Q: What does PBEsol+SOC give for VGeO4 (I-4)?
A: The net moment is 0.17 μB per atom.

Task: estimate the vdW-DF result for TaVPt6 (Cmmm) ((001) biaxial strain, ε = +2.4%).
Answer: net moment 0.12 μB per atom

Task: estimate the SCAN result for Mn2PtGe (P4/mmm).
Answer: net moment 1.99 μB per atom

Task: estimate the PBEsol+SOC result for Y2CrN (R-3m).
Answer: net moment 0.93 μB per atom

Q: What does HSE give for Fe3Co2Ni (P2/m) (remark: doubtful: the cell isn't fully relaxed)?
A: The net moment is 2.42 μB per atom.

Task: estimate the GGA-PBEsol result for Mn5Pt (Cmmm) (remark: doubtful).
Answer: net moment 0.15 μB per atom

Q: What does LDA give for FePb2 (Fmmm)?
A: The net moment is 0.00 μB per atom.

Task: estimate the MVS result for ZnMnF6 (R-3) (cell parameters taken from ZnIrF6).
Answer: net moment 0.38 μB per atom
Experimentally, unstrained ZnMnF6 (LiSbF6 type, R-3) has a saturation moment per atom of 0.359 μB (4.2 K, magnetization vs 1/H).

Task: estimate the rVV10+SOC result for ordered ReS1.25Se0.75 (P3m1) (cell parameters taken from W4S5Se3) (remark: doubtful).
Answer: net moment 0.03 μB per atom

Q: What does rev-vdW-DF2 give for Mn3Pt (P63/mmc) (on the lattice of Mn3Pb)?
A: The net moment is 3.09 μB per atom.

Task: estimate the r²SCAN result for TaVIr2O8 (Immm) ((001) biaxial strain, ε = +1%).
Answer: net moment 0.04 μB per atom

Q: What does optB88-vdW give for RuCoAl (Cmcm) ((001)-plane biaxial strain: +1.6%, cell clamped out of plane)?
A: The net moment is 0.70 μB per atom.

Q: What does rVV10 give for ZrV2S2Se4 (C2)?
A: The net moment is 0.24 μB per atom.

Q: What does r2SCAN+rVV10 give for VMoSe3Te (P3m1)?
A: The net moment is 0.17 μB per atom.

Q: What does PBEsol+U give for ZnCrF6 (R-3) (uniaxially strained by +2.4% along [0001])?
A: The net moment is 0.25 μB per atom.

Q: What does rVV10 give for FeTaTeSe2 (Pm) (remark: not the ground state)?
A: The net moment is 0.35 μB per atom.

Task: estimate the LDA result for Ni4LiCu (P2/m).
Answer: net moment 0.24 μB per atom

Task: estimate the BEEF-vdW result for CoNiAg (I4mm).
Answer: net moment 0.78 μB per atom

Task: estimate the r2SCAN+rVV10 result for Nb5Fe (P4/mmm) ((001) biaxial strain, ε = +0.8%).
Answer: net moment 0.11 μB per atom

Q: What does LDA give for τ-MnAl (P4/mmm)?
A: The net moment is 1.14 μB per atom.

Task: estimate the r²SCAN result for Mn2CoGe (F-43m) (uniaxially strained by -0.75% along [001]).
Answer: net moment 2.23 μB per atom
When unstrained Mn2CoGe (F-43m) is measured, the saturation moment per atom is 0.7475 μB (polycrystal, 5 K, SQUID).

Q: What does HSE give for FeCo2NiB2 (Fmm2)?
A: The net moment is 1.15 μB per atom.

Q: What does vdW-DF give for MgY2Cu (P4mm) (cell parameters taken from MgY2Ag)?
A: The net moment is 0.00 μB per atom.

Task: estimate the r2SCAN-L result for PdMn3B2 (Fmm2).
Answer: net moment 1.19 μB per atom